Calculated properties

Q: What does PBE+D3(BJ) give for W2MoReS8 (Pmm2)?
A: The a is 3.138 angstrom, the cell parameter along the b axis is 12.11 angstrom and the c-axis lattice parameter is 5.461 angstrom.

Q: What does r²SCAN give for Lu substituting for Y in YGe3 (C2/c) (1 in 8)?
A: The a is 4.003 angstrom, the cell parameter along the b axis is 21.01 angstrom, the c-axis lattice parameter is 3.906 angstrom, the mean distance between the dopant and its 10 nearest neighbours is 3.009 angstrom and the volume change per atom is -0.648 %.

Q: What does GGA-PBE give for silica (SiO2) (R32, rhombohedral)?
A: The a is 8.045 angstrom, the c-axis lattice parameter is 7.901 angstrom, the mass density is 2.028 g/cm3, the mean nearest-neighbour (NN) spacing is 1.629 angstrom and the minimum interatomic distance is 1.624 angstrom.
In the lab, SiO2 (hexagonal quartz-like) shows a density of 2.65 g/cm³.

Q: What does r2SCAN+D3(BJ) give for Bi3Sb3Se4S2 (P3m1)?
A: The a is 4.096 angstrom and the c-axis lattice parameter is 23.14 angstrom.

Q: What does GGA-PBEsol give for ZrNi4As2 (P42/mnm, tetragonal)?
A: The a is 6.992 angstrom, the c-axis lattice parameter is 3.719 angstrom, the mass density is 8.693 g/cm3, the mean nearest-neighbour (NN) spacing is 2.396 angstrom and the minimum interatomic distance is 2.328 angstrom.

Q: What does GGA-PBE give for nitrogen incorporated on the carbon sublattice in TiMoC (P3m1, trigonal) (1 in 9)?
A: The a is 3.015 angstrom, the c-axis lattice parameter is 4.808 angstrom, the mean distance between the dopant and its 6 nearest neighbours is 2.112 angstrom and the volume change per atom is -0.299 %.

Q: What does PBE+D3(BJ) give for WMoSe3Te (Imm2, orthorhombic)?
A: The a is 3.336 angstrom, the cell parameter along the b axis is 26.11 angstrom and the c-axis lattice parameter is 5.768 angstrom.

Task: estimate the GGA-PBE result for AgAl (R-3m).
Answer: a 2.964 angstrom, c-axis lattice parameter 13.34 angstrom, mass density 6.618 g/cm3, mean nearest-neighbour (NN) spacing 2.806 angstrom and minimum interatomic distance 2.806 angstrom

Task: estimate the PBE+D3(BJ) result for P substituting for S (next to 2 Sn and 1 Zr) in ZrSnS4 (P2/m) (25% P).
Answer: a 5.217 angstrom, cell parameter along the b axis 3.680 angstrom, c-axis lattice parameter 6.715 angstrom, mean distance between the dopant and its 3 nearest neighbours 2.643 angstrom and volume change per atom -4.689 %

Task: estimate the GGA-PBEsol result for a film with its surfaces parallel to the (110) planes of gallium arsenide (GaAs) (about 8 Å thick).
Answer: a 4.023 angstrom, cell parameter along the b axis 5.690 angstrom, mean nearest-neighbour (NN) spacing 2.438 angstrom and thickness excluding van der Waals radii 6.489 angstrom

Task: estimate the GGA-PBEsol result for tantalum incorporated on the molybdenum sublattice (site 1 of 2) in CaPbMo2O8 (I-4, tetragonal) (1 in 4).
Answer: a 5.298 angstrom, c-axis lattice parameter 11.37 angstrom, mean distance between the dopant and its 4 nearest neighbours 1.870 angstrom and volume change per atom -3.504 %

Task: estimate the GGA-PBEsol result for α-tungsten trioxide (P4/nmm, tetragonal).
Answer: a 5.338 angstrom, c-axis lattice parameter 3.913 angstrom, mass density 6.905 g/cm3, mean nearest-neighbour (NN) spacing 1.837 angstrom and average distance from W to its 6 nearest neighbors 1.920 angstrom
Measurements on WO3 (P4/nmm) find a = 5.25, c = 3.915 Å (α (tetragonal), phase stable 720 to 900 C). Measurements on WO3 (P21/c) find a density of 7.16 g/cm³ (specific gravity).

Q: What does r²SCAN give for fluorine incorporated on the hydrogen sublattice in δ-titanium hydride (1 in 16)?
A: The a is 4.472 angstrom, the mean distance between the dopant and its 4 nearest neighbours is 2.028 angstrom and the volume change per atom is 4.341 %.

Q: What does r2SCAN+D3(BJ) give for InGa3Se4 (Cm, monoclinic)?
A: The a is 16.46 angstrom, the cell parameter along the b axis is 3.815 angstrom, the c-axis lattice parameter is 6.623 angstrom, the mass density is 5.158 g/cm3, the mean nearest-neighbour (NN) spacing is 2.474 angstrom and the ∠(a, c) of the conventional cell is 97.91 deg.

Task: estimate the r²SCAN result for cadmium incorporated on the indium sublattice (site 2 of 6) in In6AlAs7 (P1, triclinic) (1 in 12).
Answer: a 4.252 angstrom, cell parameter along the b axis 9.594 angstrom, c-axis lattice parameter 10.47 angstrom, mean distance between the dopant and its 4 nearest neighbours 2.632 angstrom and volume change per atom -0.134 %

Task: estimate the r²SCAN result for phosphorus incorporated on the oxygen sublattice in rutile germanium dioxide (6.25% P).
Answer: a 4.544 angstrom, c-axis lattice parameter 2.929 angstrom, mean distance between the dopant and its 3 nearest neighbours 2.173 angstrom and volume change per atom 7.786 %

Q: What does PBE+D3(BJ) give for phosphorus incorporated on the tellurium sublattice (next to 3 Ga) in InGa3Te2Se2 (P3m1, trigonal) (1 in 8)?
A: The a is 3.951 angstrom, the c-axis lattice parameter is 16.14 angstrom, the mean distance between the dopant and its 3 nearest neighbours is 2.341 angstrom and the volume change per atom is -3.093 %.

Q: What does GGA-PBE give for filled skutterudite LaFe4P12?
A: The a is 7.823 angstrom.
When LaFe4P12 (Im-3) is measured, a = 7.832 Å (powder).

Task: estimate the GGA-PBEsol result for Hg substituting for Ga in In3GaPSb3 (Pmm2) (1 in 4).
Answer: a 4.438 angstrom, cell parameter along the b axis 4.404 angstrom, c-axis lattice parameter 12.64 angstrom, mean distance between the dopant and its 4 nearest neighbours 2.755 angstrom and volume change per atom 0.800 %

Q: What does GGA-PBEsol give for zinc incorporated on the nickel sublattice (12-fold site) in Ni6TlAlN2 (P4/mmm, tetragonal) (8.33% Zn)?
A: The a is 3.810 angstrom, the c-axis lattice parameter is 7.688 angstrom, the mean distance between the dopant and its 2 nearest neighbours is 1.992 angstrom and the volume change per atom is 2.567 %.

Task: estimate the DFT-LDA result for TaNb2CN2 (C2) (under +2.4% of biaxial strain in the (100) plane (on the ordered crystal's own axes)).
Answer: a 6.315 angstrom, cell parameter along the b axis 5.227 angstrom and c-axis lattice parameter 4.193 angstrom

Q: What does DFT-LDA give for manganese incorporated on the copper sublattice (site 1 of 4) in Pt2NiCu9 (P4/mmm, tetragonal) (11.1% Mn)?
A: The a is 3.614 angstrom, the c-axis lattice parameter is 10.68 angstrom, the mean distance between the dopant and its 12 nearest neighbours is 2.537 angstrom and the volume change per atom is 1.063 %.

Q: What does GGA-PBEsol give for cadmium incorporated on the aluminum sublattice in rhombohedral lanthanum aluminate (R-3c, rhombohedral) (1 in 8)?
A: The a is 5.443 angstrom, the c-axis lattice parameter is 13.18 angstrom, the mean distance between the dopant and its 6 nearest neighbours is 2.135 angstrom and the volume change per atom is 4.457 %.

Q: What does rVV10 give for Mo2S3Te (P3m1)?
A: The a is 3.306 angstrom and the c-axis lattice parameter is 12.86 angstrom.

Q: What does GGA-PBE give for K5Ca2Bi3 (I4/mmm, tetragonal)?
A: The a is 5.666 angstrom, the c-axis lattice parameter is 26.29 angstrom, the mass density is 3.552 g/cm3, the mean nearest-neighbour (NN) spacing is 3.552 angstrom and the minimum interatomic distance is 3.285 angstrom.

Task: estimate the GGA-PBEsol result for Hf substituting for Ti in cubic SrTiO3 (Pm-3m) (1 in 7).
Answer: a 3.925 angstrom, mean distance between the dopant and its 6 nearest neighbours 2.032 angstrom and volume change per atom 2.279 %

Q: What does GGA-PBE give for Pd substituting for Cu in AgCuAl6 (Pmmm) (1 in 4)?
A: The a is 2.841 angstrom, the cell parameter along the b axis is 5.728 angstrom, the c-axis lattice parameter is 7.866 angstrom, the mean distance between the dopant and its 12 nearest neighbours is 2.778 angstrom and the volume change per atom is 0.376 %.

Q: What does GGA-PBEsol give for HfSnS4 (Imma, orthorhombic)?
A: The a is 7.226 angstrom, the cell parameter along the b axis is 7.295 angstrom and the c-axis lattice parameter is 10.40 angstrom.

Q: What does GGA-PBEsol give for cinnabar CdTe (P3121)?
A: The a is 4.523 angstrom, the c-axis lattice parameter is 10.26 angstrom, the mass density is 6.576 g/cm3, the mean nearest-neighbour (NN) spacing is 2.833 angstrom and the minimum interatomic distance is 2.833 angstrom.
As measured, CdTe (F-43m) has a density of 5.86 g/cm³ (300 K).

Task: estimate the GGA-PBEsol result for scandium incorporated on the zirconium sublattice (site 1 of 2) in HfZr2GeO8 (Pm, monoclinic) (1 in 4).
Answer: a 6.299 angstrom, cell parameter along the b axis 3.902 angstrom, c-axis lattice parameter 9.365 angstrom, mean distance between the dopant and its 5 nearest neighbours 2.048 angstrom and volume change per atom -0.960 %

Q: What does GGA-PBE give for antimony incorporated on the zirconium sublattice in BaSrHfZrO6 (I-4, tetragonal) (1 in 4)?
A: The a is 5.876 angstrom, the c-axis lattice parameter is 8.431 angstrom, the mean distance between the dopant and its 6 nearest neighbours is 2.148 angstrom and the volume change per atom is 0.458 %.

Task: estimate the GGA-PBE result for aluminum incorporated on the silicon sublattice in Si2SnGe (P-4m2, tetragonal) (12.5% Al).
Answer: a 4.120 angstrom, c-axis lattice parameter 5.932 angstrom, mean distance between the dopant and its 4 nearest neighbours 2.565 angstrom and volume change per atom 1.202 %